Within r2SCAN+rVV10, NiCo2Ta3Te6 (P31m) (remark: the magnetic order is undecided) is found to have a largest atomic magnetic moment of 0.18 μB, a volume magnetization μ0M of 0.00 T, a magnitude of the spin polarisation of the Fermi-level density of states of 0.00 % and a lowest energy among non-FM spin configurations, referenced to FM of -1 meV per magnetic atom. Ba2FeS4 (P21/m) was studied in r2SCAN+rVV10, where its largest atomic magnetic moment equals 3.22 μB, its volume magnetization μ0M equals 0.00 T, its magnitude of the spin polarisation of the Fermi-level density of states equals 0.00 % and its lowest energy among non-FM spin configurations, referenced to FM equals -28 meV per magnetic atom. NiFeHf3Mo17S39 (P1) was studied in r2SCAN meta-GGA, where its largest atomic magnetic moment equals 3.27 μB, its volume magnetization μ0M equals 0.00 T, its magnitude of the spin polarisation of the Fermi-level density of states equals 0.00 % and its lowest energy among non-FM spin configurations, referenced to FM equals -5.7 meV per magnetic atom. MnGe (P63/mmc) was studied in r2SCAN meta-GGA, where its largest atomic magnetic moment equals 3.32 μB, its volume magnetization μ0M equals 1.10 T, its magnitude of the spin polarisation of the Fermi-level density of states equals 26 % and its lowest energy among non-FM spin configurations, referenced to FM equals 107 meV per magnetic atom. Experimentally, MnGe (B20 cubic, P213) has an ordered moment of 1.83 μB (for Mn, 10 K, neutron powder diffraction). Experimentally, MnGe (cubic B20 (FeSi type), P213) has a saturation moment per atom of 1 μB (ceramic, high-field magnetisation).